Computed values

When Rb3GdO3 (space group I-43m) is calculated with PBE+U, the cell volume per atom is 26.8 Å³ per atom.
When Ge₄HfN₈Si (space group #160) (-1.6% (10-10) biaxial strain) is calculated with r2SCAN meta-GGA, the cell volume per atom is 10.0 Å³ per atom.
We ran r2SCAN meta-GGA on Na5Cd2As3 (space group I4/mmm) and found that its cell volume per atom is 23.4 Å³ per atom.
We ran MACE-MPA-0 (machine-learned potential) on CoPt₃Si₈ (space group #65) (+1.5% uniaxial deformation along [001]) and found that its cell volume per atom is 15.6 Å³ per atom.
When rock-salt BrK (space group #225) is calculated with r2SCAN meta-GGA, the cell volume per atom is 36.1 Å³ per atom. In the lab, it shows a volume of 35.69 Å³/atom (diffraction).
When AlGa₂InSb₄ (space group #6) is calculated with PET-OMAD-S (machine-learned potential), the cell volume per atom is 30.1 Å³ per atom.
When α2-GaTi₃ (-0.75% (0001) biaxial strain) is calculated with r2SCAN meta-GGA, the cell volume per atom is 16.0 Å³ per atom. In the lab, unstrained GaTi3 (P63/mmc) shows a volume of 16.54 Å³/atom (diffraction).
When AlLiO₆Sn₂ (space group #146) is calculated with SevenNet-l3i5 (machine-learned potential), the cell volume per atom is 10.9 Å³ per atom.